DFT results

According to r²SCAN, Pb₂BiTaO₆ in Pmm2 has a calculated minimum vertical band gap of 1.920 eV. At the r²SCAN level, LuScSi2O7 in C2 shows a calculated minimum vertical band gap of 5.377 eV. At the GW (G0W0@PBE) level, MgZnO2 in Pmn21 (+1% biaxial strain in the (001) plane) shows a calculated minimum vertical band gap of 3.381 eV. As measured, MgZnO2 (alloy, P63mc) has a band gap of 4.5 eV (film). At the optB88-vdW level, a sheet of copper aluminum ditelluride (+6% in-plane uniaxial strain perpendicular to the shortest lattice vector) shows a calculated minimum vertical band gap of 0.378 eV. At the DFT-LDA level, Zn₅S₃Se₂ in R3m shows a calculated minimum vertical band gap of 1.437 eV. At the PBE0 level, GeSiN2O in Cm (-2.4% biaxial strain in the (001) plane) shows a calculated minimum vertical band gap of 6.778 eV. According to HSE, Sr₂ZrSnO₆ in P4/mmm has a calculated minimum vertical band gap of 5.808 eV. According to PBE0@PBE, Ga₆PAs₅ in P3m1 (ε_biax = +2.4% in the (101̄0) plane) has a calculated minimum vertical band gap of 1.530 eV. According to GGA-PBEsol, Si3GeSn2 in I-4m2 (+4.5% shear strain between [001] and [110]) (remark: doubtful: the gap is so narrow that the bands may be crossed or inverted) has a calculated minimum vertical band gap of 0.030 eV. At the GLLB-SC level, MgZn₅O₆ in P4̄m2 shows a calculated minimum vertical band gap of 2.619 eV. According to HSE06@PBE, paraelectric lithium niobate (at a pressure of 8 GPa) has a calculated minimum vertical band gap of 4.713 eV. In the lab, LiNbO3 (R3c) at ambient pressure shows a smallest direct gap of 4.0 eV (single crystal, 298 K, direct transition). At the TASK level, molybdenum sulfide selenide in P3̄m1 (ε_[112̄0] = -1.5%, uniaxial) shows a calculated minimum vertical band gap of 0.822 eV. According to HSE06@PBE, In3P2As in P3m1 has a calculated minimum vertical band gap of 0.872 eV. At the GGA-PBEsol level, Ta₃VO₁₀ in Pm ((001) in-plane biaxial strain of +2%, no out-of-plane cell relaxation) shows a calculated minimum vertical band gap of 1.455 eV. According to GGA-PBEsol, SrPbZr2O6 in I-42m (+1% uniaxial strain along [100]) has a calculated minimum vertical band gap of 3.362 eV. According to r²SCAN, PZT 50/50 in P4mm has a calculated minimum vertical band gap of 3.318 eV. According to GW (G0W0@PBE), tin disulfide in I4̄2d has a calculated minimum vertical band gap of 2.612 eV. Experiment gives SnS2 (CdI2 type (C6), P-3m1) a smallest direct gap of 2.88 eV (direct transition, optical absorption). According to GW (G0W0@LDA), wurtzite copper(I) chloride in P6₃mc (ε_biax = -1% in the (0001) plane) has a calculated minimum vertical band gap of 1.575 eV. In experiments on unstrained CuCl (sphalerite, F-43m), the band gap is 3.4 eV (4.2 K, direct). According to PBE0@PBE, GaAl₃N₄ in Pm (ε_[100] = -2%, uniaxial) has a calculated minimum vertical band gap of 5.369 eV. When GaAl3N4 (alloy, P63mc) is measured, the band gap is 5.2 eV (film, doped, 295 K, photoluminescence). According to HSE06@PBE, lithium metathiogermanate in Cc has a calculated minimum vertical band gap of 3.425 eV. At the GGA-PBEsol level, YLaSi₂O₇ in C2 shows a calculated minimum vertical band gap of 4.764 eV. According to HSE, Zn4Se3Te in P3m1 has a calculated minimum vertical band gap of 1.526 eV. At the r²SCAN level, TiSi₂GeO₈ in P1̄ (at a pressure of 16 GPa) shows a calculated minimum vertical band gap of 2.274 eV. At the HSE06@PBE level, Zn2Cd2Se3Te in P3m1 shows a calculated minimum vertical band gap of 1.350 eV.